Computed values

NaScTe2 (I41/amd) by DFT-r2SCAN (remark: without LO-TO splitting) -> highest-frequency Γ mode without LO–TO splitting 207 cm⁻¹
dolomite-type barium titanium borate by DFT-r2SCAN -> cell volume per atom 12.0 Å³ per atom; vs expt.: volume = 11.92 Å³/atom (diffraction)
Fe2CoRh (Fm-3m) by DFT-PBE -> calculated electronic band gap 0.00 eV
PdZr2S4 (Cm) by r2SCAN, averaged at 300 K -> avg. mh* 0.79 m_e
CsNa2Ag3Sb2 (R-3m) by r2SCAN+rVV10 -> cell volume per atom 28.7 Å³ per atom
SrRhSb (P-6m2) by DFT (LDA) -> net spin moment 0.00 μ_B/atom
Ge2Cl3F (Cm) by r2SCAN+rVV10 with independent particles and HSE06's gap -> ε∞ (IPA) 4.33, spread in the absorption edge across light polarizations 1.84 eV, theoretical maximum solar cell efficiency for a film 500 nm thick 14.5 %, absorption coefficient at 589 nm 0.00 per μm
ZrTa2AlC2 (P63/mmc) by r2SCAN, for the best-conducting or the mean polarisation (remark: above a zero of ε1 at 0.96 eV that is too damped to count) -> lowest plasmon energy (best-conducting or mean polarization) 21.45 eV
NaLi2Br3 (P-3m1) by r2SCAN, quasi-harmonic to first order -> αV/3 at 300 K (r2SCAN) 52.4 10⁻⁶/K, average Grüneisen parameter at 300 K (r2SCAN) 2.20
Zn2NCl (P21) by DFT-r2SCAN -> net spin moment 0.00 μ_B/atom
Li2PdPt (R3m) by DFT-r2SCAN -> cell volume per atom 13.6 Å³ per atom
CaNi2Zn2 (I4/mmm) by DFT-PBEsol -> cell volume per atom 15.9 Å³ per atom